Hg3AsSe4I (P63mc): theory against experiment

Band gap: measured: 2.13 eV (optical gap, taken as an indirect gap, at an unstated temperature, from a Tauc plot of absorption, on a single crystal) | calculated: WC 1.18 eV; hybrid DFT (HSE06) 2.04 eV; revPBE+D3 1.35 eV; r2SCAN+D4 1.45 eV; PBE+D3(BJ) 1.15 eV; HSE06+D3 1.95 eV; DFT (LDA) 1.02 eV; DFT (PBEsol) 1.15 eV; HSE06@PBE 1.88 eV; revPBE 1.27 eV; RPBE 1.50 eV; r2SCAN+rVV10 1.56 eV
Lattice constant a: measured: 7.705 Å (single crystal, 293 K, single-crystal X-ray diffraction); 7.69 Å (hexagonal) | calculated: PBE+D3(BJ) 7.807 Å; DFT (PBEsol) 7.742 Å
Lattice constant c: measured: 10.001 Å (single crystal, 293 K, single-crystal X-ray diffraction); 9.968 Å (hexagonal) | calculated: DFT (PBEsol) 9.902 Å; PBE+D3(BJ) 9.756 Å